First-principles data

We ran HSE on TiSeO (P3₁) and found that its calculated lowest direct band-gap energy E_dir is 2.285 eV. We ran PBE0 on NaBrF₆ (R3̄m) and found that its calculated lowest direct band-gap energy E_dir is 5.500 eV. When LiHS (Pmc2₁) is calculated with DD-r2SCANH, the calculated lowest direct band-gap energy E_dir is 6.016 eV. When BiYO₂Se (Cmcm) (-1.2% isotropic strain within the (100) plane) is calculated with HSE, the calculated lowest direct band-gap energy E_dir is 2.902 eV, the directionally averaged hole effective mass (harmonic mean) is 0.566 m_0, the strain-induced change in total energy is 2.894 meV per atom and the average in-plane normal stress (+ tensile, − compressive) is -2.193 GPa. When Zn₂Ag₃F₇ (I4/mmm) (pressurized to 4 GPa) is calculated with HSE, the calculated lowest direct band-gap energy E_dir is 3.594 eV. We ran sX-LDA on rock-salt ZnS (Fm-3m) and found that its calculated lowest direct band-gap energy E_dir is 3.158 eV. Measurements on ZnS (sphalerite, F-43m) find a band gap of 3.6 eV (at Γ). We ran HSE06+D3 on 1T-PtS2 (P-3m1) and found that its calculated lowest direct band-gap energy E_dir is 1.697 eV. We ran evGW0@r2SCAN on AuCsSe₂ (P4/mbm) (pressurized to 1 GPa) and found that its calculated lowest direct band-gap energy E_dir is 2.705 eV. When M'-TaYO₄ (P2/c) is calculated with HSE06@PBE, the calculated lowest direct band-gap energy E_dir is 6.378 eV. Measurements on TaYO4 (C2/c) find a band gap of 5.0 eV (transmittance). When Al₂Te₃ (I4₁md) (uniaxially strained by +2.4% along [110]) is calculated with r²SCAN, the calculated lowest direct band-gap energy E_dir is 2.183 eV. In the lab, unstrained Al2Te3 (wurtzite, P63mc) shows an optical gap of 2.2 eV (300 K). When YBi2Cu3O6 (C2/m) is calculated with HSE, the calculated lowest direct band-gap energy E_dir is 2.837 eV. We ran DD-RSH-CAM on coesite (SiO₂) (+2% isotropic strain within the (100) plane) and found that its calculated lowest direct band-gap energy E_dir is 10.33 eV and its 50th-percentile optical transition energy is 18.53 eV. In the lab, unstrained SiO2 (P42/mnm) shows an optical gap of 8.75 eV (single crystal, 290 K, optical absorption threshold). We ran evGW0@r2SCAN on MgLa2SnO6 (R-3) and found that its calculated lowest direct band-gap energy E_dir is 7.161 eV. When PbInAlF6 (P312) is calculated with rMS-RPBEl (remark: doubtful: it relaxed to a cell whose proportions differ from the given one's by over 8%), the calculated lowest direct band-gap energy E_dir is 4.492 eV. When Sr₂CN₂F₂ (P3̄m1) is calculated with HSE, the calculated lowest direct band-gap energy E_dir is 4.983 eV. We ran r²SCAN on ordered Hf₀.₁₂₅Ti₀.₈₇₅O₂ (P1) (uniaxially strained by -2% along [001]) and found that its calculated lowest direct band-gap energy E_dir is 2.768 eV. We ran B1WC on SnBa₂Te₃ (C2/c) and found that its calculated lowest direct band-gap energy E_dir is 2.549 eV. When AlB₂As₃ (P6₃mc) is calculated with DFT-LDA (remark: doubtful: the gap is so narrow that the bands may be crossed or inverted), the calculated lowest direct band-gap energy E_dir is 0.525 eV. We ran evGW0@r2SCAN on B₄P₃As (P3m1) (+3.6% shear, axes [112̄0] and [11̄00]) and found that its calculated lowest direct band-gap energy E_dir is 2.968 eV. When Cu2CdSiSe2Te2 (C2) is calculated with MS-PBEl, the calculated lowest direct band-gap energy E_dir is 0.572 eV. When Ge4Si3 (R3m) is calculated with SCAN, the calculated lowest direct band-gap energy E_dir is 0.892 eV. We ran r2SCAN0 on CH₃Cl (Cmc2₁) and found that its calculated lowest direct band-gap energy E_dir is 8.268 eV. We ran DFT-LDA on CS₁₄ (R3̄m) (pressurized to 1 GPa) and found that its calculated lowest direct band-gap energy E_dir is 2.444 eV. We ran EV93 on CaNb2O6 (P4/mmm) and found that its calculated lowest direct band-gap energy E_dir is 2.304 eV. When C₃H₉ClGe (P2₁/m) (fixed C₃H₉ClSi cell) is calculated with optB88-vdW, the calculated lowest direct band-gap energy E_dir is 5.382 eV. We ran HSE06+D3 on LaFCl₂ (R3m) (remark: doubtful: two programs disagree under rev-vdW-DF2) and found that its calculated lowest direct band-gap energy E_dir is 6.198 eV. We ran mBJ on PdO2F2 (P-1) (at 2 GPa) and found that its calculated lowest direct band-gap energy E_dir is 2.079 eV. When C₈O₄Se₂ (Pca2₁) is calculated with HSE06+D3(BJ), the calculated lowest direct band-gap energy E_dir is 2.272 eV and the directionally averaged hole effective mass (harmonic mean) is 1.552 m_0. When MgBa₅Te₅S (Cm) is calculated with r²SCAN, the calculated lowest direct band-gap energy E_dir is 2.240 eV. We ran r²SCAN on CsIBr₆ (P1̄) and found that its calculated lowest direct band-gap energy E_dir is 2.073 eV. We ran r²SCAN on dry ice (CO₂) and found that its calculated lowest direct band-gap energy E_dir is 7.595 eV. We ran HSE on Pb₆Se₅Te (P3̄m1) and found that its calculated lowest direct band-gap energy E_dir is 0.862 eV.